formula; space group; system; functional; result; measured
orthorhombic VPO₄; Cmcm; temperature: 600; Boltzmann equation in PET-OMat, on a structure that the potential relaxed and DFT didn't; "mean width of the phonons, as a share of their frequency, at 600 K by the Boltzmann equation in a learned potential 2.48 %; share of the lattice thermal conductivity that is tunnelling between modes at 600 K by the Boltzmann equation in a learned potential 5.70 %; share of the heat-carrying phonons' scattering that is by four-phonon collisions at 600 K by the Boltzmann equation in a learned potential 8.1 %; free path beyond which half of the heat is carried at 600 K by the Boltzmann equation in a learned potential 15.7 nm"; -
ThWSi₂; Pnma; -; r²SCAN; "density 10.30 g/cm³; energy above competing phases 2 meV/atom; cohesive energy 6.30 eV/atom; states at Fermi level 0.47 per eV per atom"; -
Mn₃SnH(110) surface; Pm-3m; -; r²SCAN; surface energy 1.27 J/m2; -
MgCdSn₂P₄; I-4; -; r²SCAN; formation energy -0.30 eV/atom; -
apatite-type Sr₅(AsO₄)₃F; -; -; r²SCAN; formation energy -2.66 eV/atom; -
Bi₃InTe₆; R3m; temperature: 300, bands: hse06, doping: 19; r²SCAN's bands fitted to HSE06's (with spin-orbit coupling); band gap of the bands used, in HSE06 with spin-orbit coupling, negative for an overlap 0.03 eV; -
YCoSi₂; Cmcm; -; r²SCAN; formation energy -0.75 eV/atom; -
Ti₃SiN₂; P6₃/mmc; -; r²SCAN; "width of the hyperbolic range of photon energy 0.00 eV; chroma C* 9; lightness L* 83; redness a* 1; yellowness b* 9; least plasma energy over polarisations 3.05 eV"; -
LuInO₃; Ibca; -; PBE0; net magnetic moment 0.00 μB/atom; -
HoCoSi₂; Cmcm; -; r²SCAN; "width of the hyperbolic range of photon energy 0.00 eV; chroma C* 2; lightness L* 69.3; redness a* 2; yellowness b* 0.0; least plasma energy over polarisations 2.79 eV"; -
Zn₄TeS₃; P-43m; -; r²SCAN+rVV10; "shear modulus 32 GPa; Young's modulus 83 GPa"; -
HfTi₃N₂; Amm2; -; r²SCAN; "shear modulus 112 GPa; Young's modulus 285 GPa"; -
Zn₂Sn₂AsP₃; C2; -; Boltzmann equation in the hybrid HSE06; "share of the lattice thermal conductivity that is tunnelling between modes at 300 K by the Boltzmann equation in HSE06 0.26 %; ratio of the best direction's lattice thermal conductivity to the worst's at 300 K by the Boltzmann equation in HSE06 1.19; lattice thermal conductivity in its worst direction at 300 K by the Boltzmann equation in HSE06 23.41 W/(m K); mean width of the phonons, as a share of their frequency, at 300 K by the Boltzmann equation in HSE06 0.61 %; mean lattice thermal conductivity in HSE06 at 300 K 25.73 W/(m K)"; ZnSnP1.5As0.5 (alloy, I-42d): thermal conductivity = 2.2 W/(m K) (300 K, flash thermal diffusivity)
CuTaO₃; R-3c; -; r²SCAN, harmonic; "lowest optical phonon at Γ (negative if imaginary) by r2SCAN 37 cm⁻¹; highest phonon at Γ without the LO shift by r2SCAN 847 cm⁻¹; lowest phonon among the waves that double the cell (negative if imaginary) by r2SCAN -16 cm⁻¹; most imaginary phonon (negative, or 0 if there is none) by r2SCAN -16 cm⁻¹; top of the phonon spectrum by r2SCAN 847 cm⁻¹"; -
KLiTe; P4/nmm; -; rev-vdW-DF2; formation energy -1.11 eV/atom; -
In2Te; P-3m1; (01-12) surface; r²SCAN+rVV10; surface energy 0.44 J/m2; -